Computed values

PBE gives D019 Ti₃Sn (P6₃/mmc) (remark: doubtful: it includes the strain energy of another functional's geometry) a formation energy of -0.3 eV per atom.

PBEsol gives a sheet of 1T-PtSe2 (P-3m1) (1 layer) an ionization energy of 5.7 eV.

PBE predicts that Co_{Si}× in B20 cobalt monosilicide (P2₁3) (supercell of 32 atoms) has a largest host-atom relaxation distance of 0.111 angstrom.

r2SCAN predicts that the (0001) surface of ScSn3 (P63/mmc) (5.6 Å film) (remark: doubtful) has an E_vac − EF of 4.0 eV.

PBEsol predicts that Bi_{Ti} in HfTiO₄ (hafnium titanate) (P2/c) (doped with 16.7% bismuth) has a total spin magnetic moment of the cell of 1 μB and a largest on-site spin moment of 0.115 μB.

PBE predicts that In₃AlSb₄ (Pmm2) has a formation energy of -0.1 eV per atom.

rev-vdW-DF2 gives Sc₂Ge₂S₅ (P3̄m1) a conduction-band effective mass of 0.38 mₑ.

PBE gives the (110) surface plane of Rb₂ClBr (P4/mmm) (t_film = 8.7 Å) a calculated energy band gap of 3.8 eV.

RPBE predicts that RhCo (P-6m2) has an electronic density of states near the Fermi level (within about 0.2 eV) of 1.070 states/eV per atom, a Fermi velocity averaged over the Fermi surface of 3.655 10⁵ m/s, a spin polarization near EF of -27.82 % and a largest on-site spin moment of 1.971 μB.

PET-OMAD-S (machine-learned potential) predicts that HfZrTi2Ge4Si4 (C2) has a bulk elastic modulus of 123 GPa.

PBE gives Vac_{In}× (site 1 of 3) in InAlN₂ (P3m1) (supercell of 36 atoms) an average outward movement of the atoms coordinating the defect site of 0.100 angstrom and a largest host-atom relaxation distance of 0.123 angstrom.

LDA gives Siᵢ× in CaF2-type cobalt disilicide (Co-rich case, periodic cell with 24 atoms) (remark: doubtful: it includes the strain energy of another functional's geometry) an E_f of 2.6 eV.

PBE gives a nanosheet of MoSeS (molybdenum sulfide selenide) (P3̄m1) (4L) an electron affinity χ of 4.7 eV.

PBEsol predicts that Vac_{As}× (site 2 of 6) in Ga₅AlAs₆ (P3m1) (supercell size: 36 atoms, reference: pure elements) (remark: doubtful) has an E_f of 3.1 eV.

PET-MAD-S 1.6 (machine-learned potential) predicts that Vac_{Se}× in ZrSnS₃Se (P3m1) (supercell size: 24 atoms, reference: pure elements) (remark: doubtful: it includes the strain energy of another functional's geometry) has an E_f of 1.5 eV.

PBE predicts that Ga_{In}× in InGaN₂ (P4̄m2) (supercell size: 32 atoms, reference: pure elements) has an E_f of -1.1 eV.

LDA gives a sheet of orthorhombic Sb2Se3 (Pnma) (2 layers) a cleaving energy of 0.4 J/m².

LDA predicts that the (110) surface plane of zinc blende aluminum nitride (t_film = 9.3 Å) has an electron affinity χ of 3.4 eV. Experimentally, AlN (P63mc) has an electron affinity of 1.9 eV.

PBE predicts that the (110) surface of YPtSb (F-43m) (4.6 Å film) has a calculated direct band gap of 0.180 eV. When bulk YPtSb (F-43m) is measured, the band gap is 0.16 eV (high-temperature resistivity).

PBE+D3(BJ) gives a sheet of BiSbSe2Te (R-3m) (3 layers) an electron affinity χ of 4.8 eV.

r2SCAN predicts that Vac_{Ru}× in Ru₂Pt (Immm) (supercell of 27 atoms) has an electronic density of states near the Fermi level (within about 0.4 eV) of 0.999 states/eV per atom.

r2SCAN gives Vac_{N}× in Nb₂CN (R3̄m) (supercell of 28 atoms) an electronic density of states near the Fermi level (within about 0.4 eV) of 0.317 states/eV per atom.

PBEsol gives L1₂-ordered AgPt₃ an electronic density of states near the Fermi level (within about 0.4 eV) of 0.870 states/eV per atom, an orientationally averaged unscreened plasma frequency of 6.609 eV, a (ρλ)_avg over directions of 6.689 10⁻¹⁶ Ω m² and an alloy formation energy referenced to the Fm3̄m phases of platinum and silver of 27.64 meV atom⁻¹.

r2SCAN predicts that the (110) surface plane of AgCd (Pm3̄m) (t_film = 11.7 Å) has an E_vac − EF of 4.5 eV.

PBEsol predicts that the (100) surface plane of Zr₄CAs₄ (I4/mmm) (t_film = 9.3 Å) has an electron affinity χ of 4.2 eV.

PBE predicts that Cd substituting for Sc (site 1 of 2) in GaSc3O6 (R-3) (1 in 12) has a total spin magnetic moment of the cell of 1 μB and a largest on-site spin moment of 0.092 μB.

MACE-MPA-0+D3(BJ) (machine-learned potential) predicts that Vac_{Zr}× (site 1 of 2) in HfZr₃O₈ (Pmm2) (supercell size: 24 atoms, reference: pure elements) has an E_f of 15.8 eV.

PBEsol gives InAl₃O₆ (R3) (remark: doubtful) a harmonic mean of the directional hole effective masses of 2.141 mₑ.

HSE06@PBE gives the (001) surface of ZnWO4 (P2/c) (5.0 Å film) an electron affinity χ of 3.4 eV.

PBEsol predicts that the (0001) surface of α-quartz SiO2 (P3121) (5.5 Å film) (remark: doubtful: it includes the strain energy of another functional's geometry) has a specific surface energy of 2.3 J/m². Measurements on SiO2 (quartz, P3121) find a mean surface energy of 0.78 J/m² (powder).

PBE0@PBE gives the (010) surface of SnSiO4 (Cmmm) (15.9 Å film) a calculated energy band gap of 4.2 eV.

PBEsol predicts that Cl_{S} in pyrite-type nickel disulfide (1 out of 16) has a lattice parameter along the a axis of 5.530 angstrom, an average nearest-neighbor distance at the 4-coordinate dopant site of 2.447 angstrom and a ΔV/V (per-atom volumes) of 0.489 %.